{"formula": "Pd3In", "sg": "Pm-3m", "case": "vanadium at the In position, substitution level 1/8", "xc": "HISS", "DOS within ~0.4 eV of EF [states/eV per atom]": 0.380}
{"formula": "Hf4AlP", "sg": "P4/mcc", "case": "Y_Hf, substitution level 1/16", "xc": "r2SCAN+rVV10", "DOS within ~0.4 eV of EF [states/eV per atom]": 0.629}
{"formula": "PuIr3B2", "sg": "P6/mmm", "case": "Pd_Ir, substitution level 1/18", "xc": "r2SCAN", "DOS within ~0.4 eV of EF [states/eV per atom]": 0.540, "spin polarisation of the electronic states near the Fermi level [%]": 49.55, "total spin magnetic moment of the cell [Bohr magnetons]": 30.45, "maximum spin magnetic moment on a single atom [Bohr magnetons]": 5.155}
{"formula": "delta-Pd2Al3", "sg": "P-3m1", "case": "Cr_Al (6-fold site), substitution level 1/27", "xc": "vdW-DF-cx", "DOS within ~0.4 eV of EF [states/eV per atom]": 0.296, "spin polarisation of the electronic states near the Fermi level [%]": 15.40, "total spin magnetic moment of the cell [Bohr magnetons]": 4.012, "maximum spin magnetic moment on a single atom [Bohr magnetons]": 3.489}
{"formula": "Sn2Si5C", "sg": "Pm", "xc": "r2SCAN", "DOS within ~0.4 eV of EF [states/eV per atom]": 0.109}
{"formula": "rock-salt chromium mononitride", "xc": "r2SCAN", "remark": "not the ground state", "DOS within ~0.4 eV of EF [states/eV per atom]": 0.475, "spin polarisation of the electronic states near the Fermi level [%]": 84.38, "maximum spin magnetic moment on a single atom [Bohr magnetons]": 2.634, "experimental value": "ordered moment 2.4 μB (for Cr, in the orthorhombic phase below the Néel point, by neutron diffraction)"}
{"formula": "Ti2Sn", "sg": "P6_3/mmc", "case": "Zn_Sn, substitution level 1/12", "xc": "HSE06", "DOS within ~0.4 eV of EF [states/eV per atom]": 0.476}
{"formula": "copper", "case": "Ta_Cu, substitution level 1/27", "xc": "LDA", "DOS within ~0.4 eV of EF [states/eV per atom]": 0.440}
{"formula": "Ti5Ru6Zn", "sg": "C2/m", "case": "Nb substituting for Ti (site 2 of 3), 1 in 10", "xc": "r2SCAN", "DOS within ~0.4 eV of EF [states/eV per atom]": 0.427}
{"formula": "Ru5Co7", "sg": "P3m1", "case": "Mn_Co (site 1 of 7), dopant: Mn, 14.3%", "xc": "PBEsol", "DOS within ~0.4 eV of EF [states/eV per atom]": 1.149, "spin polarisation of the electronic states near the Fermi level [%]": -9.10, "total spin magnetic moment of the cell [Bohr magnetons]": 7.165, "maximum spin magnetic moment on a single atom [Bohr magnetons]": 1.690}
{"formula": "Sc2SiTe", "sg": "R-3m", "xc": "r2SCAN", "DOS within ~0.4 eV of EF [states/eV per atom]": 0.187}
{"formula": "Au6Si", "sg": "P4/mmm", "case": "Pt_Au (site 2 of 3), substitution level 1/24", "xc": "HISS", "DOS within ~0.4 eV of EF [states/eV per atom]": 0.271}
{"formula": "Ti5Ge3", "sg": "P6_3/mcm", "case": "Cu_Ti (15-fold site), substitution level 1/20", "xc": "HSE03", "DOS within ~0.4 eV of EF [states/eV per atom]": 0.484}
{"formula": "ZrInTe", "sg": "P4/nmm", "case": "P_Te, substitution level 1/8", "xc": "r2SCAN+SOC", "DOS within ~0.4 eV of EF [states/eV per atom]": 0.495}
{"formula": "AuCu7Sn8", "sg": "P2/m", "case": "neutral H_i, 32-atom supercell", "xc": "AM05", "DOS within ~0.4 eV of EF [states/eV per atom]": 0.330}
{"formula": "Ni3Au2CuSn2", "sg": "Pm", "case": "neutral Cu-on-Ni antisite (site 3 of 3), 32-atom cell", "xc": "HSE06", "DOS within ~0.4 eV of EF [states/eV per atom]": 0.353}